Simulation summary

With HSE06+D3, we obtain for Ge3As2P [No. 12] a calculated VBM–CBM gap of 1.1 eV.
With HSE06 hybrid DFT, we obtain for a (10-11)-oriented film of AlP3 (around 10 angstroms thick, outermost aluminum swapped out for indium) a calculated VBM–CBM gap of 0.7 eV.
With HSE06 hybrid DFT, we obtain for the (010) Mg2SiO4 surface [No. 70] (7.0-Å-thick slab) a calculated VBM–CBM gap of 5.1 eV. In experiments on bulk Mg2SiO4 (forsterite, Pnma), the band gap is 8.7 eV (300 K, normal-incidence specular reflectance).
With HSE06 hybrid DFT, we obtain for BaLaZn2Si2 [P-3m1] a calculated VBM–CBM gap of 0.0 eV.
With HSE06 hybrid DFT, we obtain for the (100) surface of Na2CdSnS4 [I-4] (9.7 Å film) a calculated VBM–CBM gap of 3.0 eV.
Calculations on the (101) surface of Ba2CaCu2ZnO6 [P4/mmm] (3.7 Å film) with HSE06 hybrid DFT yield a calculated VBM–CBM gap of 0.0 eV.
Calculations on the (001) Pt6Rh2Ru surface [No. 12] (7.8-Å-thick slab) with r2SCAN meta-GGA yield a calculated VBM–CBM gap of 0.0 eV.
With HSE12, we obtain for NiPd2Pt2Fe5 [No. 99] a calculated VBM–CBM gap of 0.0 eV.
Calculations on the (0001) Pd6La2B surface [No. 164] (5.3-Å-thick slab) with HSE06 hybrid DFT yield a calculated VBM–CBM gap of 0.0 eV.
Calculations on the (100) Cd5STe4 surface [No. 44] (4.5-Å-thick slab) with r2SCAN meta-GGA yield a calculated VBM–CBM gap of 2.4 eV.
With HISS+SOC, we obtain for the (001) NbLuO4 surface [No. 12] (13.5-Å-thick slab) a calculated VBM–CBM gap of 5.5 eV.
Calculations on Pt2Fe3Si2 [C2/m] with DFT (PBEsol) yield a calculated VBM–CBM gap of 0.0 eV.
With TM, we obtain for the (110) GaRu2W surface [No. 123] (8.4-Å-thick slab) a calculated VBM–CBM gap of 0.0 eV.
With r²SCAN+D3(BJ), we obtain for Rb2CuAuCl6 [I4/mmm] a calculated VBM–CBM gap of 0.2 eV.
With HISS, we obtain for Ti4HfC5 [No. 12] a calculated VBM–CBM gap of 0.0 eV.
Calculations on the (11-20) PdScSi surface [No. 187] (8.4-Å-thick slab) with HSE06 hybrid DFT yield a calculated VBM–CBM gap of 0.0 eV. In the lab, bulk PdScSi (Pnma) shows a band gap of 0 eV (a metal, no gap).